crystal  space group  system  measured  method  result
Cr2O3  R-3c  -  shear modulus 130 GPa (α-alumina structure, polycrystal, 300 K), Young's modulus 276 GPa (probably elevated), Poisson's ratio 0.266 (isotropic average of measured elastic constants), density 5.21 g/cm³ (eskolaite, 298 K), bulk modulus 234 GPa (eskolaite, single crystal, 298 K, adiabatic)  r2SCAN+U  shear modulus of elasticity 120 GPa; Young's modulus 308 GPa; Poisson's ratio σ 0.28; crystal density 5.20 g/cm^3; bulk modulus under hydrostatic loading 233 GPa; Ranganathan–Ostoja-Starzewski anisotropy index 0.34
orthorhombic Cs2KTiF6  Immm, No. 71  -  -  r2SCAN+U  conduction-band effective mass 21.00 m_e
hexagonal KCr3Te3  P63/m, No. 176  -  -  DFT-r2SCAN  E_above_hull 19 meV atom⁻¹; E_coh 3.15 eV atom⁻¹; crystal density 4.99 g/cm^3; E_form (SOC) -0.556 eV atom⁻¹
monoclinic Tl5BrCl5  C2/m, No. 12  -  -  r2SCAN+rVV10  minimum Tl–Cl interatomic distance 2.94 Å; minimum Tl–Br interatomic distance 3.05 Å
Ag2AuSn2  P-1  119Sn Mössbauer spectrum  -  DFT-r2SCAN  isomer shift (IS) at the Sn site relative to CaSnO3 or SnO2 2.35 mm/s; tin quadrupole splitting Δ 0.37 mm/s; electric field gradient V_zz at Sn -4.26 ×10²¹ V/m²; η_Q(Sn) 0.49
tetragonal HfRh2Si2  I4/mmm, No. 139  -  -  DFT-r2SCAN  calculated band gap 0.00 eV
tetragonal RhZnGe  I4/mmm, No. 139  -  -  DFT-r2SCAN  calculated band gap 0.00 eV
ScAsTe  Pnma  -  -  DFT-r2SCAN  calculated direct gap E_g,dir with spin-orbit coupling included 0.34 eV
monoclinic MnAl2Se2S2  C2, No. 5  -  -  r2SCAN shifted to the HSE06 gap  long-wavelength index of refraction 2.22; ion-clamped dielectric constant 4.93; refractive index at 589 nm 2.31; long-wavelength birefringence 0.027; double refraction for 589 nm light 0.033; Abbe number (ν_d) 19
tetragonal ordered Hf3In0.5Ga0.5  P4/mmm, No. 123  -  -  DFT-r2SCAN  minimum Hf–Ga interatomic distance 3.03 Å; first-neighbor distance r(Hf–Hf) 3.03 Å; minimum Hf–In interatomic distance 3.08 Å
orthorhombic NiPt3  Pmmm, No. 47  -  -  DFT-r2SCAN  average QTAIM atomic volume of Ni 10.1 Å3; average QTAIM atomic volume of Pt 15.7 Å3
ZrTi3In2N2  P3m1  -  -  DFT-r2SCAN  V/N 15.1 Å^3/atom
serrabrancaite (MnPO4·H2O)  -  -  -  r2SCAN+U  single-crystal elastic constant C46 1.5 GPa
CuTcO4Br  P-1  -  -  DFT-r2SCAN  minimum Tc–O interatomic distance 1.68 Å; minimum Cu–O interatomic distance 1.97 Å; minimum Cu–Br interatomic distance 2.38 Å
orthorhombic Co2(PO4)(OH)  Pnnm, No. 58  -  -  r2SCAN+U  bulk modulus 95 GPa
HfCo4Sn6  I-42m  -  -  DFT-r2SCAN  net magnetic moment μ 0.07 μ_B/atom